Computed values

AgTe3 [Im-3m, No. 229] (uniaxial strain ε = +0.75% along [111]) was studied in DFT (PBE), where its cell parameter a equals 6.150 Å, its density equals 7.007 g/cm3, its mean nearest-neighbor separation equals 3.075 Å, its shortest bond length from Ag to its first coordination sphere equals 3.075 Å, its maximum first-shell Ag–neighbour separation r_max equals 3.075 Å and its strain averaged over the two transverse directions equals -0.281 %.

Within DFT (r2SCAN), Ta3Mo5 [Pmmm, No. 47] (ε_biax = -1.5% in the (010) plane) is found to have a cell parameter a of 3.160 Å, a b-axis lattice constant of 4.565 Å, a c of 8.993 Å, a density of 13.09 g/cm3, a mean nearest-neighbor separation of 2.729 Å and a shortest bond length from Ta to its first coordination sphere of 2.695 Å.

As measured, unstrained Si3N4 (α, P31c) has a = 7.76, c = 5.62 Å and a density of 3.2 g/cm³ (300 K). Within DFT (LDA), α-Si3N4 [P31c] (+2.4% biaxial strain in the (0001) plane) is found to have a cell parameter a of 7.923 Å, a c of 5.535 Å, a density of 3.096 g/cm3, a mean nearest-neighbor separation of 1.740 Å, a shortest bond length from Si to its first coordination sphere of 1.731 Å and a maximum first-shell Si–neighbour separation r_max of 1.762 Å.

Sc3In2Al3N8 [Cm, No. 8] (ε_biax = +0.75% in the (010) plane) was studied in DFT (PBE), where its cell parameter a equals 9.886 Å, its b-axis lattice constant equals 4.452 Å, its c equals 8.939 Å, its density equals 5.279 g/cm3, its mean nearest-neighbor separation equals 2.101 Å and its shortest bond length from In to its first coordination sphere equals 2.232 Å.

Within DFT (PBEsol), WSiC2 [R3m] (+1.5% uniaxial strain along [0001]) is found to have a cell parameter a of 3.080 Å, a c of 17.00 Å, a density of 8.420 g/cm3, a mean nearest-neighbor separation of 1.934 Å, a shortest bond length from W to its first coordination sphere of 2.028 Å and a maximum first-shell W–neighbour separation r_max of 2.149 Å.

ScHf2TaO8 [I-4, No. 82] (ε_biax = +2% in the (001) plane) was studied in DFT (PBEsol), where its cell parameter a equals 5.109 Å, its c equals 10.18 Å, its density equals 8.889 g/cm3, its mean nearest-neighbor separation equals 2.015 Å, its shortest bond length from Sc to its first coordination sphere equals 2.112 Å and its maximum first-shell Sc–neighbour separation r_max equals 2.112 Å.

Zr2OsCu [P4/mmm, No. 123] (uniaxial strain ε = +1.6% along [110]) was studied in DFT (PBE), where its cell parameter a equals 3.279 Å, its c equals 6.597 Å, its density equals 10.21 g/cm3, its mean nearest-neighbor separation equals 2.824 Å, its shortest bond length from Cu to its first coordination sphere equals 2.830 Å and its maximum first-shell Cu–neighbour separation r_max equals 2.869 Å.

ordered Sn0.5Ge0.5O [Cm, No. 8] was studied in rev-vdW-DF2, where its cell parameter a equals 4.950 Å, its b-axis lattice constant equals 4.592 Å, its c equals 11.67 Å, its density equals 5.597 g/cm3, its mean nearest-neighbor separation equals 2.055 Å and its conventional unit-cell parameter β equals 91.50 °.

Within DFT (r2SCAN), MgCo2O4 (magnesium cobaltite) [Pmmn, No. 59] is found to have a cell parameter a of 5.551 Å, a b-axis lattice constant of 9.930 Å, a c of 4.812 Å, a density of 5.163 g/cm3, a mean nearest-neighbor separation of 1.909 Å and a shortest bond length from Mg to its first coordination sphere of 2.033 Å.

Within DFT (PBEsol), K2CoNiF6 [P4/mmm] (remark: doubtful: a missing or small moment may come from starting with too little spin, or none) is found to have a cell parameter a of 3.914 Å, a c of 7.988 Å, a density of 4.203 g/cm3 and a mean nearest-neighbor separation of 2.108 Å.

CoNi3GeSi3 [Pm, No. 6] (pressurized to 1.5 GPa) was studied in DFT (PBEsol), where its cell parameter a equals 5.185 Å, its b-axis lattice constant equals 3.248 Å, its c equals 5.669 Å, its density equals 6.817 g/cm3, its mean nearest-neighbor separation equals 2.268 Å and its shortest bond length from Ge to its first coordination sphere equals 2.306 Å.

V3Rh2PtGa3 [P-62m, No. 189] was studied in DFT (PBE), where its cell parameter a equals 7.306 Å and its c equals 2.789 Å.

Within DFT (PBEsol), FePtNi [P3m1, No. 156] (ε_biax = +2% in the (0001) plane) is found to have a cell parameter a of 2.693 Å, a c of 6.162 Å, a density of 13.28 g/cm3, a mean nearest-neighbor separation of 2.504 Å, a shortest bond length from Ni to its first coordination sphere of 2.438 Å and a maximum first-shell Ni–neighbour separation r_max of 2.693 Å.

Within PBE+D3(BJ), SnVS3Se [P3m1, No. 156] (pressurized to 6 GPa) is found to have a cell parameter a of 3.359 Å, a c of 10.92 Å, a density of 5.364 g/cm3, a mean nearest-neighbor separation of 2.470 Å and an average distance from the V site to its 6 nearest neighbors of 2.422 Å.

MgZnW2O8 [P2, No. 3] (uniaxial strain ε = -0.5% along [001]) was studied in DFT (PBEsol), where its cell parameter a equals 4.691 Å, its b-axis lattice constant equals 5.707 Å, its c equals 4.905 Å, its density equals 7.402 g/cm3, its mean nearest-neighbor separation equals 1.880 Å and its shortest bond length from Mg to its first coordination sphere equals 2.058 Å.

Sn4S5Se3 [Cm] was studied in PBE+D3(BJ), where its cell parameter a equals 24.41 Å, its b-axis lattice constant equals 3.734 Å, its c equals 6.461 Å, its density equals 5.100 g/cm3, its mean nearest-neighbor separation equals 2.624 Å and its conventional unit-cell parameter β equals 105.3 °.

Within PBE+D3(BJ), WMoO4 [Cm] (at 3 GPa) is found to have a cell parameter a of 9.746 Å, a b-axis lattice constant of 2.815 Å, a c of 4.875 Å, a density of 8.659 g/cm3, a mean nearest-neighbor separation of 2.031 Å and a shortest bond length from Mo to its first coordination sphere of 2.040 Å.

AlCoGeN [P-6m2, No. 187] (pressurized to 1.5 GPa) was studied in rev-vdW-DF2, where its cell parameter a equals 2.832 Å, its c equals 14.83 Å, its density equals 5.564 g/cm3, its mean nearest-neighbor separation equals 2.282 Å and its average distance from the Co site to its 3 nearest neighbors equals 1.822 Å.

Within DFT (PBE), a 2D form of SnS (stannous sulfide) is found to have a cell parameter a of 4.075 Å, a b-axis lattice constant of 4.312 Å, a mean nearest-neighbor separation of 2.591 Å and a vertical height h between the lowest and highest atoms of 2.853 Å.

Within DFT (PBEsol), AgAuTe [Cmcm, No. 63] (uniaxial strain ε = -3% along [001]) is found to have a cell parameter a of 4.435 Å, a b-axis lattice constant of 8.600 Å, a c of 7.553 Å, a density of 9.970 g/cm3, a mean nearest-neighbor separation of 2.704 Å and a shortest bond length from Au to its first coordination sphere of 2.705 Å.

Within DFT (LDA), Li2NbBiO6 [R3, No. 146] (uniaxial strain ε = +2% along [0001]) is found to have a cell parameter a of 5.285 Å, a c of 14.25 Å, a density of 5.953 g/cm3, a mean nearest-neighbor separation of 2.001 Å, a shortest bond length from Li to its first coordination sphere of 2.086 Å and a maximum first-shell Li–neighbour separation r_max of 2.298 Å.

In experiments on Cu2ZnSnSe4 (I-4) at ambient pressure, a = 5.693 Å (neutron powder diffraction) and the density is 5.67 g/cm³. kesterite copper zinc tin selenide (pressurized to 1 GPa) was studied in DFT (PBE), where its cell parameter a equals 5.736 Å, its c equals 11.46 Å, its density equals 5.523 g/cm3, its mean nearest-neighbor separation equals 2.455 Å, its shortest bond length from Zn to its first coordination sphere equals 2.479 Å and its maximum first-shell Zn–neighbour separation r_max equals 2.479 Å.

Experimentally, Mn2Sb (P4/nmm) has a = 4.088 Å (tetragonal) and a density of 7 g/cm³ (tetragonal, 298 K). Within DFT (r2SCAN), tetragonal dimanganese antimonide (remark: not the ground state) is found to have a cell parameter a of 4.040 Å, a c of 6.791 Å, a density of 6.939 g/cm3 and a mean nearest-neighbor separation of 2.789 Å.

Within DFT (PBE), AgAlO2 (silver aluminium oxide) [R3m, No. 160] (pressurized to 3 GPa) is found to have a cell parameter a of 2.878 Å, a c of 18.28 Å, a density of 6.340 g/cm3, a mean nearest-neighbor separation of 1.985 Å, a shortest bond length from Al to its first coordination sphere of 1.911 Å and a maximum first-shell Al–neighbour separation r_max of 1.947 Å.